Computed values

cubic Li-Ag compound LiAg₃ in Pm3̄m was studied in DFT (r2SCAN) (remark: doubtful), where its near-Fermi-level density of states (DOS, window half-width ≈ 0.2 eV) equals 0.323 states/eV per atom and its Fermi-surface average of vF equals 10.10 10⁵ m/s.

Within DFT-LDA, hcp nickel in P6₃/mmc is found to have a near-Fermi-level density of states (DOS, window half-width ≈ 0.2 eV) of 1.975 states/eV per atom, a Fermi-surface average of vF of 2.007 10⁵ m/s, an electron spin polarization in an energy window around EF of -83.14 % and a maximum local spin moment of 0.677 μB. Measurements on Ni (Fm-3m) find an ordered moment of 0.62 μB (for Ni, neutron scattering).

Within DFT-LDA, an atomically thin sheet of VOCl (vanadium(III) oxide chloride) (-2.4% in-plane biaxial strain) is found to have a near-Fermi-level density of states (DOS, window half-width ≈ 0.2 eV) of 1.052 states/eV per atom, an electron spin polarization in an energy window around EF of 99.97 % and a maximum local spin moment of 1.453 μB.

C15 Ir₂Y (ε_biax = -0.5% in the (001) plane) was studied in DFT (r2SCAN), where its near-Fermi-level density of states (DOS, window half-width ≈ 0.2 eV) equals 0.558 states/eV per atom, its strain energy equals 0.861 meV per atom and its average in-plane normal stress (+ tensile, − compressive) equals -1.519 GPa.

Within DFT (PBEsol), hexagonal Cu-Al compound CuAl in P6̄m2 (uniaxial [0001] strain of -1.5%) is found to have a near-Fermi-level density of states (DOS, window half-width ≈ 0.2 eV) of 0.251 states/eV per atom and a Fermi-surface average of vF of 8.433 10⁵ m/s.

orthorhombic C₂Ge₂PbSi₃ in Cmm2 (uniaxial [001] strain of -1%) was studied in DFT (r2SCAN), where its near-Fermi-level density of states (DOS, window half-width ≈ 0.2 eV) equals 0.254 states/eV per atom, its strain energy equals 0.616 meV per atom and its longitudinal stress in uniaxial tension (+) or compression (−) equals -1.243 GPa.

trigonal PtNiSi (platinum nickel silicide) in P3m1 was studied in vdW-DF-C09, where its near-Fermi-level density of states (DOS, window half-width ≈ 0.2 eV) equals 0.430 states/eV per atom.

monoclinic HfTaNbSi₆ (hafnium tantalum niobium silicide) in P2 was studied in SCAN, where its near-Fermi-level density of states (DOS, window half-width ≈ 0.2 eV) equals 0.208 states/eV per atom.